DFT results

We ran r²SCAN+D3(BJ) on CaSn2Se3 in Immm and found that its conduction-band effective mass is 0.18 m0. We ran SevenNet-l3i5 (machine-learned potential) on NiAg2Cu3 in P2/m and found that its compression modulus is 126 GPa. When antifluorite Na2O is calculated with DFT (PBEsol), the average volume per atom is 14 Å³/atom. Experimentally, it has a volume of 14.25 Å³/atom (diffraction). We ran SOGGA11 on Mg1 Sc1 Zn4 in #47 and found that its electronic density of states near the Fermi level (within about 0.2 eV) is 0.458 states/eV per atom. We ran hybrid DFT (HSE06) on HfPdPb in F-43m and found that its calculated direct gap E_g,dir is 1.680 eV. We ran DFT-LDA on Al3 Ga1 O4 in #1 (-2.4% uniaxial strain parallel to [001]) and found that its calculated energy band gap is 2.5 eV. We ran DFT (PBEsol) on Ag3 Ga2 Sr1 in #191 (remark: without LO-TO splitting) and found that its highest optical phonon frequency at Γ is 191 cm^-1. When Se1 Ti3 in #63 (same cell size and shape as Ti3S) is calculated with MACE-MPA-0 (machine-learned potential) (remark: without LO-TO splitting), the highest optical phonon frequency at Γ is 292 cm^-1. We ran vdW-DF3-opt2 on Mo3 Ta2 W1 in #38 (remark: doubtful: it includes the strain energy of another functional's geometry) and found that its formation energy from the elements is -0.1 eV atom⁻¹. When Au2AgZn in P4/mmm is calculated with hybrid DFT (HSE06), the electronic density of states near the Fermi level (within about 0.4 eV) is 0.227 states/eV per atom. We ran r²SCAN+D4 on rhombohedral InSe (under 1.5 GPa) and found that its average volume per atom is 28 Å³/atom. When C1 Hf2 N1 Ta1 in #160 is calculated with DFT (PBEsol), the compression modulus is 238 GPa. When F6 Hf1 Rb1 Tl1 in #149 is calculated with DFT (PBEsol), the C33 is 13.08 GPa, the C44 is 6.95 GPa, the Poisson's ratio ν_H in the Hill approximation is 0.329, the polycrystalline longitudinal sound velocity is 2.243 km s⁻¹, the polycrystalline transverse sound velocity is 1.132 km s⁻¹ and the θ_D from elastic constants is 135.5 K. When B1 Mg2 O1 Sc6 in #225 is calculated with SevenNet-0 (machine-learned potential), the average volume per atom is 20 Å³/atom. When TaNb in Cmme is calculated with DFT (PBEsol), the average volume per atom is 18 Å³/atom. When Ba2AuP in R-3m is calculated with DFT (PBEsol) (remark: doubtful), the hole effective mass (harmonic mean over directions) is 1.905 m0.